First-principles data

Formula  Space group  System  Functional  Result  lab value
tetragonal U₂YbON₂  I4/mmm  -  DFT-r2SCAN  volume 14 Å³ per atom  -
LiPbBr3  Pnma  gap: HSE06, wavelength: 589, thickness: 500  PBE with spin-orbit coupling, by independent particles and with the shift to HSE06's gap, at long wavelengths  long-wave refractive index by independent particles with spin-orbit coupling 2.30; long-wave birefringence by independent particles with spin-orbit coupling 0.070  -
orthorhombic Ga₆Cu₂Co  Immm  -  DFT-r2SCAN  bulk modulus 107 GPa  -
V2Ni3Si  P63/mmc  -  DFT-r2SCAN  largest atomic moment 1.28 μB; magnetisation 0.64 T; size of the spin polarisation at Fermi level 2 %; lead of parallel spins over the best other order 10 meV per magnetic atom  -
orthorhombic FeZr₂H₅  Cmcm  -  DFT-r2SCAN  net magnetic moment 0.0 μB per atom  -
SrCr2O4  P21/m  -  r2SCAN+U  volume 13 Å³ per atom  SrCr2O4 (Pmmn): volume = 12.51 Å³/atom (diffraction)
monoclinic Fe₂NiF₆  C2/m  transition: Curie  r2SCAN+U fit to orders  mean-field Curie temperature by the fit to orders 50 K; Curie-Weiss temperature by the fit to orders -18 K; magnon bandwidth by the fit to orders 16 meV; spin-wave stiffness by the fit to orders 21 meV Å²  -
monoclinic KPbO₄B  P2₁/m  -  DFT-r2SCAN  electronic permittivity by r2SCAN 3.48  -
trigonal HfInCsF₆  P3m1  -  DFT-HSE06  volume 20 Å³ per atom  -
orthorhombic HfZnLu₂O₆  Cmc2₁  -  the Bethe-Salpeter equation (on r2SCAN's bands)  binding energy of the lowest singlet exciton by the Bethe-Salpeter equation 0.348 eV; height of the first bright exciton above the lowest singlet 0.000 meV; separation of the lowest singlet from the first that isn't dark 0.000 meV  -
rhombohedral TiKBr₅  R32  -  r2SCAN+rVV10  calculated band gap 2.0 eV  -
CoCrO2(OH)2  Fdd2  -  r2SCAN+U  formation energy -1.5 eV per atom  -
hexagonal Al₃Pt₂RuTh₃  P6̄2m  -  DFT-r2SCAN  formation energy -1.0 eV per atom  -
cubic K2PtBr6  Fm-3m  -  r2SCAN with spin-orbit coupling  spin splitting at the valence edge in r2SCAN 0.000 meV; Rashba coefficient of the valence edge in r2SCAN 0.00 eV Å; spin splitting at the conduction edge in r2SCAN 0.000 meV; Rashba coefficient of the conduction edge in r2SCAN 0.00 eV Å; valley splitting of the valence edge in r2SCAN 0.000 meV  -
tetragonal AgKF₂  I4₁/amd  -  evGW0 from PBE  least direct gap by evGW0 5.20 eV  -
rhombohedral Cu₄Bi₂S₅  R3̄m  -  DFT-r2SCAN  formation energy -0.3 eV per atom  -
tetragonal VAlMgO₄  P4₁  -  r2SCAN+U  density 3.91 g/cm³; energy above competing phases 9 meV/atom  -
VWB  Pnma  -  DFT-r2SCAN  bulk modulus 307 GPa  -
monoclinic NH₂Cl₃  P2₁/m  -  r2SCAN+D4  density 2.13 g/cm³; energy above competing phases 257 meV/atom  -
hexagonal AgBa₂O₂Cl  P6₃/mmc  -  DFT-HSE06  calculated band gap 4.1 eV  -
post-perovskite PtCaO₃  -  -  DFT-r2SCAN  volume 11 Å³ per atom  volume = 11.40 Å³/atom (diffraction)
tetragonal MnLiCs₂Cl₆  P4₂/mnm  -  DFT-PBE  net magnetic moment 0.4 μB per atom  -
Na2HfSb2  P-3m1  no spin  r2SCAN+rVV10  density 5.74 g/cm³; cohesive energy 3.37 eV/atom; states at Fermi level 0.10 per eV per atom  -
orthorhombic AlZnRbF₆  Imma  -  DFT-r2SCAN  shear modulus 35 GPa; Young's modulus 87 GPa  -